Calculated properties

Q: What does HSE give for full-Heusler MnCo₂Al (remark: doubtful)?
A: The frequency of the lowest Γ-point optical mode (negative values denote imaginary frequencies) is 182.0 1/cm.

Task: estimate the r²SCAN result for PtSiP₂ (P-4m2).
Answer: calculated bandgap 0.00 eV

Task: estimate the GGA-PBEsol result for Al₅N₂P₂Sb (R3m) (+2.25% [11-20] uniaxial strain).
Answer: frequency of the lowest Γ-point optical mode (negative values denote imaginary frequencies) 42.49 1/cm

Task: estimate the r²SCAN+D3(BJ)-ATM result for CsAcSeTe (R3m).
Answer: calculated direct gap E_g,dir 2.599 eV

Task: estimate the GGA-PBEsol result for BaAl2S2Se2 (Cccm).
Answer: transverse wave speed c_T in a polycrystalline solid 2.283 km s⁻¹ and Debye temperature from elastic constants 253.4 K

Q: What does GGA-PBEsol give for Ti₆PdSb₂ (P-62m)?
A: The bulk resistivity at room temperature is 60.6 uOhm cm.

Q: What does DFT-LDA give for Mo₃Cu₂Al₃ (P3m1)?
A: The DOS within ~0.2 eV of E_F is 0.660 states/eV per atom.

Q: What does HSE give for Al₄N₃P (Cm)?
A: The effective mass of electrons is 0.28 m_0.

Task: estimate the rVV10 result for Lu₅N₄ (R-3m).
Answer: frequency of the lowest Γ-point optical mode (negative values denote imaginary frequencies) 49.08 1/cm

Q: What does DFT-LDA give for Sc₄As₃Te (Cmmm)?
A: The DOS within ~0.4 eV of E_F is 0.295 states/eV per atom.

Q: What does r²SCAN give for Be₂Zn₃SSe₄ (R3m)?
A: The harmonic mean of the directional hole effective masses is 0.430 m_0.

Task: estimate the GGA-PBEsol result for Mg₂Au₃Zn₃ (Amm2) (fixed Mg₂Ir₃Zn₃ cell).
Answer: calculated bandgap 0.00 eV

Task: estimate the HSE result for Co2Si (P-62m).
Answer: magnetization M 0.73 Bohr magnetons per atom

Task: estimate the SOGGA result for W₂Mo (Fmmm).
Answer: V/N 15.5 Å^3/atom

Task: estimate the SevenNet-l3i5 (machine-learned potential) result for Na₂Se₅ (C2/m) (fixed Na₂Te₅ cell).
Answer: frequency of the lowest Γ-point optical mode (negative values denote imaginary frequencies) -105.7 1/cm

Task: estimate the r²SCAN result for Bi2VSbO8 (I-4) (at 20 GPa).
Answer: V/N 11.8 Å^3/atom

Q: What does N12 give for Cd₃Zn₂STe₄ (R3m)?
A: The harmonic mean of the directional hole effective masses is 0.204 m_0.

Q: What does B3LYP give for CdZnSeTe (P3m1) (-3% biaxial strain in the (0001) plane)?
A: The calculated bandgap is 1.14 eV.

In the lab, CeO2 (Fm-3m) shows a refractive index of 2.33.
Q: What does HSE06+BSE give for ceria (cerium(IV) oxide) (remark: doubtful)?
A: The binding energy E_bind of the lowest momentum-direct exciton is 0.425 eV, the E_opt (first bright exciton) is 3.240 eV and the BSE refractive index at 589 nm is 2.726.

Task: estimate the HISS+SOC result for MgCdSi₂Sb₂P₂ (C2) (remark: doubtful: it includes the strain energy of another functional's geometry).
Answer: ΔH_mix relative to MgCdSi₂P₄ (I-4) and MgCdSi₂Sb₄ (I-4) 60.04 meV per atom

Task: estimate the r²SCAN+D3(BJ) result for Mg₂Cd₂STe₃ (Cm) (biaxial ε_∥ = -3.6%, (001) plane).
Answer: average ε_∞ 5.819 and orientationally averaged refractive index in the long-wavelength limit 2.412

Task: estimate the GGA-PBEsol result for Ti4AlC2As (P-6m2).
Answer: DOS within ~0.2 eV of E_F 0.530 states/eV per atom

Q: What does GLLB-SC give for SnPbCl₂I₂ (P-1)?
A: The calculated bandgap is 3.81 eV.

Task: estimate the DD-RSH-CAM result for Ba₂SbBr (R-3m).
Answer: calculated bandgap 1.90 eV

Task: estimate the PET-MAD-S 1.6 (machine-learned potential) result for ScZrPSe (R3m).
Answer: K_0 95 GPa

Task: estimate the GGA-PBEsol result for V₂TaC₂ (C2/c).
Answer: K_0 242 GPa

Q: What does EAM (force field) give for TiAg₂Au (I4/mmm)?
A: The Hill shear modulus is 30.36 GPa, the isotropic Young's modulus in the Voigt–Reuss–Hill (VRH) scheme is 84.21 GPa, the elastic tensor component C11 is 151.5 GPa, the elastic tensor component C12 is 129.9 GPa, the elastic tensor component C13 is 107.5 GPa and the elastic tensor component C33 is 137.2 GPa.

Task: estimate the GGA-PBEsol result for TaNbCuNi (P4mm).
Answer: ab-plane ρ × λ 12.10 10⁻¹⁶ Ω m² and ρ_0λ along c 21.34 10⁻¹⁶ Ω m²

Task: estimate the GGA-PBEsol result for In₂NP (P3m1) (remark: without LO-TO splitting).
Answer: top zone-centre optical mode 523 1/cm

Task: estimate the SOGGA result for HgSn₂ZnSe₄ (C2/m).
Answer: heat of formation -0.34 eV atom⁻¹

Measurements on LuH2 (Fm-3m) find a volume of 10.62 Å³/atom (diffraction).
Q: What does r²SCAN give for cubic lutetium dihydride?
A: The V/N is 10.4 Å^3/atom.

Q: What does LDA+SOC give for LaPtP (P6₃/mmc)?
A: The DOS within ~0.2 eV of E_F is 0.424 states/eV per atom.